Simulation summary

Formula & Space group & System & Functional & Remark & Highest phonon wavenumber at q = 0 (without LO–TO splitting) [cm-1] & observed \\
\hline
monoclinic BiSb$_{3}$STe$_{5}$ & Pm & -1.2% uniaxial strain along [001] & rVV10 & doubtful: differences from other cells or methods may come from unequal k-meshes, smearings or other settings; without LO-TO splitting & 165 & - \\
hexagonal HfZr$_{2}$ & P6/mmm & -1.5% biaxial strain in the (0001) plane & rev-vdW-DF2 & without LO-TO splitting & 176 & - \\
cubic Rh$_{7}$Ga & Fm-3m & +2.4% uniaxial strain along [001] & DFT (PBEsol) & without LO-TO splitting & 266 & - \\
orthorhombic In$_{7}$N$_{3}$As$_{3}$Sb & Imm2 & -0.8% uniaxial strain along [001] & PET-OMAD-S (machine-learned potential) & without LO-TO splitting & 482 & - \\
La3YO & Pm-3m & at 0.5 GPa & PET-OMat-S (machine-learned potential) & without LO-TO splitting & 255 & - \\
trigonal SbGa$_{3}$N$_{2}$As$_{2}$ & P3m1 & - & hybrid DFT (HSE06) & without LO-TO splitting & 681 & - \\
trigonal ordered Sn$_{0.125}$Ge$_{0.75}$Si$_{0.125}$ & P3m1 & - & GFN1-xTB (tight binding) & without LO-TO splitting & 312 & - \\
monoclinic Cu$_{2}$MnSnTeSe$_{3}$ & Cm & - & DFT (PBEsol) & without LO-TO splitting & 236 & - \\
rhombohedral Hf$_{2}$ZnAl$_{3}$ & R-3m & - & DFT (PBEsol) & without LO-TO splitting & 485 & - \\
trigonal ordered WTiS$_{3.5}$Se$_{0.5}$ & P3m1 & - & rVV10 & without LO-TO splitting & 397 & - \\
Ag3Al5 & P-6m2 & - & DFT (PBEsol) & without LO-TO splitting & 280 & - \\
rhombohedral Al$_{4}$C$_{3}$ & R-3m & +3.38% shear strain between [1-100] and [0001] & DFT (PBEsol) & without LO-TO splitting & 857 & unstrained Al4C3 (R-3m): highest zone-centre phonon 864.4 cm⁻¹ (powder, Raman) \\
hexagonal ordered LiBeP$_{0.5}$As$_{0.5}$ & P-6m2 & - & N12 & without LO-TO splitting & 675 & - \\
wurtzite ZnTe & P6$_{3}$mc & -1.2% biaxial strain in the (10-10) plane & DFT (r2SCAN) & without LO-TO splitting & 184 & unstrained ZnTe (zinc blende, F-43m): highest zone-centre phonon 177 cm⁻¹ (single crystal, 300 K, off-resonance Raman) \\
Cs2ScAlTe4 & C2 & - & DFT (PBEsol) & without LO-TO splitting & 335 & - \\
La2AuCu & Pm & - & DFT (PBEsol) & without LO-TO splitting & 125 & - \\
monoclinic PbSnSSe & P2/m & -1.5% uniaxial strain along [100], other dimensions held & DFT (r2SCAN) & without LO-TO splitting & 206 & - \\
monoclinic Ba$_{2}$Nb$_{2}$O$_{7}$ & C2/m & at 8 GPa & DFT (PBEsol) & without LO-TO splitting & 843 & - \\
monoclinic AuAsS & Cm & - & r²SCAN+D3(BJ) & without LO-TO splitting & 310 & - \\
tetragonal ordered Cs$_{0.5}$Li$_{0.5}$I & P4/nmm & -1.5% uniaxial strain along [001] & GAM & without LO-TO splitting & 325 & - \\
tetragonal TiNbWAl & P4mm & - & DFT (PBEsol) & without LO-TO splitting & 310 & - \\
BaGaSiF & P4/nmm & - & DFT (r2SCAN) & without LO-TO splitting & 307 & - \\
AlB2-type ZrB$_{2}$ & P6/mmm & -2.4% uniaxial strain along [1-100] & DFT (LDA) & without LO-TO splitting & 867 & - \\
monoclinic Ba$_{2}$CaNbO$_{6}$ & C2/m & -4.5% uniaxial strain along [100], other dimensions held & DFT (PBEsol) & without LO-TO splitting & 770 & - \\